formula	symmetry	case	experiment	theory	remark	net magnetic moment [μB per atom]
hexagonal Cu5Co3	P-6m2, hexagonal	-	-	AM05	-	0.6
rhombohedral Fe3Co3Si2	R3m, rhombohedral	-	Fe1.5Co1.5Si (alloy, Fm-3m): saturation moment per atom = 1.405 μB (1.8 K, SQUID magnetometry)	WC	-	1.3
tetragonal CrTiCN	P4/mmm, tetragonal	-	-	PBEsol	not the ground state	0.5
Co7Ge4	P-6m2	-	-	AM05	-	0.2
hexagonal Cr2SeTe	P-6m2, hexagonal	-	-	PBEsol	-	1.7
CoCu	R-3m	-	-	PBE	-	0.8
monoclinic V3Se4	C2/m, monoclinic	moments aligned ferromagnetically	-	PBEsol	-	0.3
monoclinic NaVO2	C2/m, monoclinic	under biaxial strain of +0.8% in the (100) plane	-	r2SCAN+rVV10	-	0.0
cubic TiIn	Pm-3m, cubic	-	-	PBE	doubtful	0.2
MnTiCl6	-	sheet, -2.4% biaxial strain in its plane	-	PBE	-	0.6
L10 NiFe	P4/mmm	at 9 GPa	Fe0.5Ni0.5 (alloy, Fm-3m) at ambient pressure: saturation moment per atom = 1.65 μB (magnetisation)	WC	-	1.5
CoCu3	Cmmm	-	-	PBE	-	0.3
FePtNi2	Pmmm	+0.8% biaxial strain in the (001) plane	-	PBEsol	-	1.1
orthorhombic VNbO4	Cmmm, orthorhombic	under biaxial strain of +2% in the (001) plane	-	r2SCAN	-	0.3
KNa3EuSn6	P63/mmc	-	-	PBE+U	-	0.6
orthorhombic BaSrRu2O6	Imm2, orthorhombic	under uniaxial strain of -1.5% in the [010] direction	-	AM05	-	0.2